Calculated properties

Crystal  Space group  Functional  Result  measured
As2Te3  Pnma  r2SCAN+rVV10  V/N 30.3 Å3/atom  As2Te3 (C2/m): volume 28.47 Å³/atom (diffraction)
orthorhombic Pd₃SbS₅  P2₁2₁2₁  r2SCAN  formation energy -0.31 eV per atom  -
tetragonal Hf₄Ge₅Se₅  I4/mmm  r2SCAN+rVV10  average surface energy of the equilibrium crystal shape 0.70 J/m²; area fraction of the dominant facet family in the Wulff shape 55 %; equilibrium morphology flatness 2.8; elongation of the equilibrium crystal shape 1; Wadell sphericity of the Wulff polyhedron 0.78; ΔE_f (5 nm particle) -0.779 eV per atom  -
tetragonal La₂PbSb₂Te₂Se  P4/nmm  PBEsol  net magnetization 0.00 Bohr magnetons per atom  -
orthorhombic Nb₂SrO₆  Pbcn  HSEsol  net magnetization 0.00 Bohr magnetons per atom  -
tetragonal ordered CdGe₀.₅Si₀.₅P₂  I4̄  r2SCANh  computed energy band gap 2.13 eV  -
tetragonal TaMgBiO₆  P4₂nm  r2SCAN+rVV10  bulk modulus B_0 167 GPa  -
monoclinic ReBr₄(001) surface  C2/m  the study of adsorption in HSE06+D4 (starting from r2SCAN+rVV10's structures)  adsorption energy E_ads of CO calculated using HSE06 with the D4 dispersion correction -0.11 eV  -
orthorhombic MoBiSrKO₆  Pna2₁  HSEsol  net magnetization 0.00 Bohr magnetons per atom  -
MgTe  P42/mnm  HSE06  computed direct band gap 3.32 eV; computed band gap in the presence of spin-orbit coupling 3.08 eV  MgTe (F-43m): band gap 3.6 eV; MgTe (zincblende, F-43m): band gap 3.4 eV (direct, low temperature)
orthorhombic In₄Pt₂Zr₅(211) surface  Pnma  r2SCAN  work function Φ 3.94 eV  -
tetragonal BeZnHg₂S₄  I4̄  r2SCAN  G 29 GPa; elastic modulus 76 GPa  -